According to r2SCAN, the lanthanum rhodium fluoride LaRhF6 (space group Fm-3m) (remark: has imaginary modes) has a static permittivity of 5.2.
According to PBEsol+U, the barium ruthenium oxide BaRu2O6 (space group P-31m) has a static permittivity of 18.9.
According to r²SCAN and r²SCAN+rVV10, AlBS3 (space group Cmc21) has a static permittivity of 8.4.
According to r2SCAN, Nd2Zr2O7 (space group Fd-3m) has a static permittivity of 33.4. In experiments on Nd2Zr2O7 (Fd-3m), the static permittivity is 23.4 (ceramic).
At the r²SCAN+rVV10 and PBEsol+U level, the lithium thallium palladium bromide Li2TlPdBr6 (space group P-1) shows a static permittivity of 13.4.
At the r2SCAN level, La3WO6(BO3) (space group P6_3) shows a static permittivity of 18.4.
At the r2SCAN level, double perovskite La2MgSnO6 shows a static permittivity of 21.6. In the lab, it shows a static permittivity of 19.7 (powder, Hakki-Coleman microwave resonator).
According to PBEsol+U, rhombohedral La2NiMnO6 (space group R-3) has a static permittivity of 26.6.